Fe₂Ta in P6₃/mmc, No. 194 was studied in r2SCAN, where its lattice parameter along the a axis equals 4.858 Å and its cell length c equals 7.898 Å. As measured, Fe2Ta (P63/mmc) has a = 4.827, c = 7.838 Å (C14, 298 K).
antifluorite dilithium telluride was studied in r2SCAN, where its lattice parameter along the a axis equals 6.525 Å. Measurements on it find a = 6.517 Å (antifluorite).
Tl in P63/mmc was studied in r²SCAN+D3, where its lattice parameter along the a axis equals 3.501 Å and its cell length c equals 5.522 Å. Measurements on it find a = 3.456, c = 5.524 Å (α, hcp).
Within r²SCAN0, Ca₅(PO₄)₃F (pentacalcium fluoride triphosphate) in P6₃/m, No. 176 is found to have a lattice parameter along the a axis of 9.328 Å and a cell length c of 6.842 Å. Experiment gives it a = 9.368, c = 6.884 Å (hexagonal).
β-cadmium diphosphide was studied in r²SCAN+D3, where its lattice parameter along the a axis equals 5.284 Å and its cell length c equals 19.742 Å. Measurements on it find a = 5.29, c = 19.74 Å (tetragonal, ZnP2 type).
defect chalcopyrite mercury selenogallate was studied in revPBE, where its lattice parameter along the a axis equals 5.965 Å and its cell length c equals 11.122 Å. In experiments on HgGa2Se4 (I-4), a = 5.715, c = 10.78 Å (defect chalcopyrite, 298 K).
LaCuOS (lanthanum copper oxysulfide) in P4/nmm, No. 129 was studied in HSE06, where its lattice parameter along the a axis equals 3.984 Å and its cell length c equals 8.561 Å. As measured, it has a = 3.999, c = 8.53 Å (X-ray diffraction).
Within BEEF-vdW, GdFeO3-type TiYO₃ is found to have a lattice parameter along the a axis of 5.728 Å, a unit cell dimension b of 7.706 Å and a cell length c of 5.352 Å. In experiments on it, a = 5.689, b = 7.609, c = 5.335 Å (293 K, diffraction, on the paper's own axes).
Within PBE+D3, CaGa₂O₄ (monocalcium gallate) in Pna2₁, No. 33 is found to have a lattice parameter along the a axis of 10.381 Å, a unit cell dimension b of 7.740 Å and a cell length c of 9.177 Å. In experiments on CaGa2O4 (Pna21), a = 10.189, b = 7.725, c = 9.032 Å (diffraction, on the paper's own axes).
AlBr₃ (aluminium tribromide) in P2₁/c, No. 14 was studied in r²SCANh, where its lattice parameter along the a axis equals 7.586 Å, its unit cell dimension b equals 7.218 Å, its cell length c equals 10.450 Å and its angle β between lattice vectors a and c equals 97.00 °.
ScF₃ (scandium(III) fluoride) in Pm-3m, No. 221 was studied in HSEsol, where its lattice parameter along the a axis equals 4.003 Å. Experimentally, it has a = 4.011 Å (ReO3 type, 298 K).
Li2MoO4 in R-3 was studied in PBE+D3, where its lattice parameter along the a axis equals 14.311 Å and its cell length c equals 9.553 Å. Experimentally, it has a = 14.24 Å.
Within PBEsol, dolerophanite (copper(II) oxysulfate) is found to have a lattice parameter along the a axis of 9.338 Å, a unit cell dimension b of 6.303 Å, a cell length c of 7.728 Å and an angle β between lattice vectors a and c of 122.92 °. Measurements on Cu2O(SO4) (C2/m) find a = 9.355, b = 6.312, c = 7.628 Å (monoclinic dolerophanite, C2/m setting, x-ray diffraction, on the paper's own axes).
Within vdW-DF2, sylvanite (AuAgTe₄) is found to have a lattice parameter along the a axis of 9.453 Å, a unit cell dimension b of 4.849 Å, a cell length c of 10.678 Å and an angle β between lattice vectors a and c of 124.05 °. As measured, it has b = 4.478 Å (X-ray structure refinement, on the paper's own axes).
Cs₃Bi₂Br₉ (caesium bismuth bromide) in P-3m1, No. 164 was studied in r2SCAN, where its lattice parameter along the a axis equals 8.039 Å and its cell length c equals 9.939 Å. Experiment gives it a = 7.967, c = 9.842 Å (layered vacancy-ordered perovskite, 300 K, powder XRD).
Within r²SCAN+D4, full-Heusler InHfPd₂ is found to have a lattice parameter along the a axis of 6.531 Å. Experiment gives InHfPd2 (Fm-3m) a = 6.53 Å (polycrystal, powder XRD).
Within HSE06, Li2ZnGe in F-43m is found to have a lattice parameter along the a axis of 6.119 Å. Experiment gives it a = 6.123 Å (cubic, single crystal, 298 K, single-crystal X-ray diffraction).
rock-salt lithium iodide was studied in r²SCAN0, where its lattice parameter along the a axis equals 6.006 Å. In the lab, it shows a = 6.05 Å (rock-salt).
Within B3LYP, tugarinovite (molybdenum(IV) oxide) is found to have a lattice parameter along the a axis of 5.582 Å, a unit cell dimension b of 4.890 Å, a cell length c of 5.673 Å and an angle β between lattice vectors a and c of 119.61 °. In the lab, MoO2 (P21/c) shows a = 4.86, c = 2.79 Å (distorted rutile, rutile-type subcell of distorted structure, on the paper's own axes).
Within r²SCAN+rVV10, Ni₃Ce₇ in P6₃mc, No. 186 (remark: it relaxed far from the starting structure) is found to have a lattice parameter along the a axis of 9.372 Å and a cell length c of 5.924 Å.
Mg7Si4O14(OH)2 in C2 was studied in PBEsol, where its lattice parameter along the a axis equals 10.222 Å, its unit cell dimension b equals 11.621 Å, its cell length c equals 5.677 Å and its angle β between lattice vectors a and c equals 126.56 °.
KAg2SbS3 in P-1 was studied in HSE06+D3, where its lattice parameter along the a axis equals 6.664 Å, its unit cell dimension b equals 9.188 Å, its cell length c equals 10.702 Å, its interaxial angle alpha equals 90.23 °, its angle β between lattice vectors a and c equals 93.16 ° and its unit-cell parameter γ equals 90.93 °.
Within r²SCAN+rVV10, ZrBa₂S₄ in I4/mmm, No. 139 is found to have a lattice parameter along the a axis of 4.959 Å and a cell length c of 15.761 Å. When ZrBa2S4 (I4/mmm) is measured, a = 4.854, c = 15.911 Å (single crystal, 100 K, single-crystal X-ray diffraction).
Re₂O₇ (perrhenic anhydride) in P2₁2₁2₁, No. 19 was studied in optB86b-vdW, where its lattice parameter along the a axis equals 5.454 Å, its unit cell dimension b equals 12.486 Å and its cell length c equals 15.267 Å. In the lab, it shows a = 5.448, b = 12.508, c = 15.196 Å (diffraction, on the paper's own axes).